{"formula": "K₃Cr₂P₃S₁₂", "sg": "P2₁/c", "xc": "rev-vdW-DF2", "remark": "it relaxed far from the starting structure", "lattice parameter a [Å]": 9.692, "b [Å]": 11.951, "c-axis length [Å]": 19.348, "interaxial angle β [degrees]": 113.66}
{"formula": "BaV₂O₆·H₂O", "sg": "P2₁2₁2₁", "case": "using the r²SCAN-relaxed structure", "xc": "DD-r2SCANH with spin-orbit coupling", "calculated minimum direct band gap [eV]": 6.25}
{"formula": "spinel CuV₂S₄", "xc": "revPBE", "average volume per atom [Å3/atom]": 17.4}
{"formula": "monoclinic Ga₂O₃", "case": "using the r²SCAN-relaxed structure", "xc": "CAM-B3LYP", "calculated E_gap [eV]": 7.38, "measured": "band gap 4.6 eV (β)"}
{"formula": "Cs₃Bi₂I₆Cl₃", "sg": "P3̄m1", "xc": "rev-vdW-DF2", "heat of formation [eV/atom]": -1.20}
{"formula": "potassium vanadium oxide KV₄O₁₀", "sg": "Cmcm", "xc": "PBE+U", "remark": "the same as without the splitting, since it is a metal in PBE+U", "frequency of the highest optical mode at Γ with LO–TO splitting [cm⁻¹]": 1041}
{"formula": "Sc-Au compound ScAu₂", "sg": "I4/mmm", "xc": "vdW-DF2", "heat of formation [eV/atom]": -0.84, "measured": "formation enthalpy -0.8644 eV/atom (high-temperature direct synthesis calorimetry)"}
{"formula": "1T-ZrS2", "sg": "P-3m1", "xc": "revPBE", "remark": "it relaxed far from the starting structure", "average volume per atom [Å3/atom]": 33.6}
{"formula": "PrFe4P12", "sg": "Im-3", "xc": "optB86b-vdW", "remark": "4f moments left out", "net spin moment [μB/atom]": 0.00}
{"formula": "CsMnBr3", "sg": "P63/mmc", "xc": "r2SCAN+D4", "elastic stiffness coefficient c33 [GPa]": 43.7, "elastic stiffness coefficient c44 [GPa]": 4.0, "elastic stiffness coefficient c66 [GPa]": 10.1, "measured": "C33 39.3 GPa (single crystal, 298 K, ultrasonic phase comparison), C44 2.9 GPa (single crystal, 298 K, ultrasonic phase comparison)"}
{"formula": "zinc-blende AlAs", "sg": "F-43m", "case": "on the r2SCAN structure", "xc": "PBE0", "calculated E_gap [eV]": 2.75, "measured": "band gap 2.2 eV (zinc blende, 300 K)"}
{"formula": "α-CsCl", "sg": "Pm-3m", "xc": "LDA", "average volume per atom [Å3/atom]": 31.3, "measured": "volume 35.04 Å³/atom (diffraction)"}
{"formula": "strontium tin selenide SrSn₂Se₄", "sg": "Fdd2", "xc": "r²SCAN", "remark": "it relaxed far from the starting structure", "lattice parameter a [Å]": 21.366, "b [Å]": 21.292, "c-axis length [Å]": 15.376, "measured": "a = 21.892, b = 21.893, c = 13.547 Å (293 K, diffraction, on the paper's own axes)"}
{"formula": "Li₂EuGeS₄", "sg": "I4̄2m", "case": "using the r²SCAN-relaxed structure", "xc": "HSE06", "calculated minimum direct band gap [eV]": 2.19}
{"formula": "α-La₂S₃", "xc": "optB88-vdW", "average volume per atom [Å3/atom]": 25.1, "measured": "volume 25.78 Å³/atom (diffraction)"}
{"formula": "smithsonite (ZnCO₃)", "sg": "R3̄c", "xc": "r2SCANh", "bulk modulus B0 [GPa]": 139, "measured": "bulk modulus 124 GPa (compression equation of state)"}
{"formula": "rutile ZnF2", "sg": "P42/mnm", "xc": "RPBE, Reuss's bound, as under hydrostatic pressure", "bulk modulus B0 [GPa]": 74, "measured": "bulk modulus 105 GPa"}
{"formula": "zirconium selenide ZrSe₃", "sg": "P2₁/m", "xc": "PBE0", "calculated minimum direct band gap [eV]": 2.03}
{"formula": "alpha-CdSO₄", "sg": "Pmn2₁", "xc": "LAK", "calculated minimum direct band gap [eV]": 4.23}
{"formula": "Tm2CdS4", "sg": "Fd-3m", "xc": "revPBE+D3", "heat of formation [eV/atom]": -1.75}
{"formula": "hauerite (MnS2)", "sg": "Pa-3", "xc": "SCAN", "heat of formation [eV/atom]": -0.67, "measured": "formation enthalpy -223.9 kJ/mol (298 K)"}
{"formula": "pyrite-type ZnS₂", "xc": "revPBE", "average volume per atom [Å3/atom]": 18.5}
{"formula": "helvine (Be₃Mn₄Si₃O₁₂S)", "xc": "vdW-DF-cx", "remark": "in its own antiferromagnetic order", "net spin moment [μB/atom]": 0.00}
{"formula": "thallium tantalum sulfide TlTaS₃", "sg": "Pnma", "xc": "OFR2", "average volume per atom [Å3/atom]": 22.9, "measured": "volume 22.97 Å³/atom (diffraction)"}